Compound  Space group  System  measured  Functional  Remark  Result
AgInSe2  R-3m, #166  -  AgInSe2 (I-42d): highest zone-centre phonon 219 cm⁻¹ (single crystal, polarised far-infrared reflectivity at room temperature)  DFT (PBEsol)  without LO-TO splitting  top optical phonon 165 cm-1
cubic KTaO3  -  +2.4% biaxial strain parallel to (001), zero out-of-plane strain  unstrained KTaO3 (perovskite, cubic, Pm-3m): band gap 3.65 eV (77 K, second of two analyses, Faraday effect)  PBE0@PBE  -  calculated band gap 4.45 eV
ZnTe  P63/mmc, #194  -  ZnTe (F-43m): longitudinal speed of sound 3.8 km/s (298 K), Debye temperature 225 K (from low-temperature elastic constants, on a single crystal)  DFT (PBEsol)  -  longitudinal speed of sound in a polycrystal 3.394 km/s; transverse speed of sound in a polycrystal 1.338 km/s; elastic Debye temperature 159.1 K
RbAgCl2  P4/mmm, #123  -  -  DFT (PBEsol)  -  bulk modulus 28 GPa